Simulation summary

rhombohedral Hf5C2N3 (space group R-3m), -2.4% biaxial strain in the (0001) plane
functional: GGA-PBE
cell volume per atom: 11.6 Å^3/atom

orthorhombic CoFeMn2 (space group Pmmm)
functional: LDA
cell volume per atom: 10.4 Å^3/atom

GeSb2Te4 (space group I-4m2)
functional: LDA
cell volume per atom: 30.5 Å^3/atom

InGa5As6 (space group P3m1), -1% uniaxial strain along [0001]
functional: PBE+D3(BJ)
cell volume per atom: 23.9 Å^3/atom

cubic indium (space group I-43d), -3% biaxial strain in the (001) plane
functional: GGA-PBEsol
cell volume per atom: 25.5 Å^3/atom
lab value: unstrained In (I4/mmm): volume = 26.02 Å³/atom (diffraction)

monoclinic BiMnS2Cl (space group C2/m), +3% biaxial strain in the (001) plane
functional: SevenNet-0 (machine-learned potential)
cell volume per atom: 23.8 Å^3/atom
lab value: unstrained BiMnS2Cl (Pnma): volume = 22.68 Å³/atom (diffraction)

monoclinic ordered PbSn2S1.5Se1.5 (space group P2/m)
functional: GGA-PBEsol
cell volume per atom: 25.7 Å^3/atom

monoclinic GeHf5N8 (space group Pm)
functional: GGA-PBE
cell volume per atom: 15.4 Å^3/atom

rhombohedral AuPd (space group R-3m), +2.4% uniaxial strain along [1-100]
functional: rev-vdW-DF2
cell volume per atom: 16.4 Å^3/atom

orthorhombic Ni4Pt2RuCo (space group Pmmm)
functional: LDA
cell volume per atom: 11.7 Å^3/atom

trigonal ordered Mg0.5Zn0.5Se (space group P3m1)
functional: GGA-PBE
cell volume per atom: 25.3 Å^3/atom

AlBN2 (space group Pmm2)
functional: rev-vdW-DF2
cell volume per atom: 10.9 Å^3/atom

trigonal Cd2AsBr (space group P3m1)
functional: PBE+D3(BJ)
cell volume per atom: 31.0 Å^3/atom

monoclinic Ni2Fe3 (space group C2/m), +2.4% biaxial strain in the (100) plane
functional: EAM (force field)
cell volume per atom: 11.4 Å^3/atom

wurtzite ZnTe (space group P63mc)
functional: SCAN
cell volume per atom: 28.1 Å^3/atom
lab value: volume = 27.59 Å³/atom (diffraction)

trigonal Ge2Si5C5 (space group P3m1)
functional: r2SCAN+rVV10
cell volume per atom: 12.5 Å^3/atom

BaLa2ZrO6 (space group P21/c), -3% uniaxial strain along [010]
functional: GGA-PBEsol
cell volume per atom: 16.8 Å^3/atom

WSTe (space group P3m1)
functional: r2SCAN+rVV10
cell volume per atom: 21.7 Å^3/atom

tetragonal Zr2SnCaO6 (space group P4/mmm)
functional: r²SCAN
cell volume per atom: 14.1 Å^3/atom

tetragonal ScLa (space group P4/mmm)
functional: PET-OMat-S (machine-learned potential)
cell volume per atom: 30.6 Å^3/atom

PtCu5Al2 (space group R-3m), at 6 GPa
functional: r²SCAN
cell volume per atom: 12.2 Å^3/atom

trigonal MnLi2O2 (space group P-3m1), +0.5% uniaxial strain along [0001]
functional: rigid-ion Morse (force field)
cell volume per atom: 9.3 Å^3/atom
lab value: unstrained MnLi2O2 (P-3m1): volume = 9.38 Å³/atom (diffraction)

TaNbO4 (space group Cmmm)
functional: SevenNet-0 (machine-learned potential)
cell volume per atom: 12.1 Å^3/atom

tetragonal TaBiBa2O6 (space group P4/mmm), at 3 GPa
functional: CHGNet 0.3.0 (machine-learned potential)
cell volume per atom: 16.0 Å^3/atom

tetragonal Al2NP (space group P-4m2)
functional: r²SCAN
cell volume per atom: 14.8 Å^3/atom

Pt (space group Fm-3m)
functional: SCAN
cell volume per atom: 14.9 Å^3/atom
lab value: volume = 15.09 Å³/atom (diffraction)

BaAgBi (space group P63/mmc), at 0.5 GPa
functional: optB86b-vdW
cell volume per atom: 32.1 Å^3/atom
lab value: BaAgBi (P63/mmc) at ambient pressure: volume = 32.17 Å³/atom (293 K, diffraction)

orthorhombic Sn2AuCu5 (space group Amm2)
functional: PET-OMAD-S (machine-learned potential)
cell volume per atom: 14.7 Å^3/atom

wurtzite zinc sulphide, -1.6% biaxial strain in the (0001) plane
functional: GGA-PBE
cell volume per atom: 19.7 Å^3/atom
lab value: unstrained ZnS (P63mc): volume = 19.81 Å³/atom (diffraction)

Ge2SbAlTe5 (space group P3m1), +2% biaxial strain in the (0001) plane
functional: rev-vdW-DF2
cell volume per atom: 28.9 Å^3/atom

monoclinic ordered Ge0.375Si0.625 (space group Pm)
functional: GFN1-xTB (tight binding)
cell volume per atom: 22.8 Å^3/atom

tetragonal cadmium metal (space group I4/mmm)
functional: rev-vdW-DF2
cell volume per atom: 22.5 Å^3/atom
lab value: Cd (P63/mmc): volume = 21.59 Å³/atom (diffraction)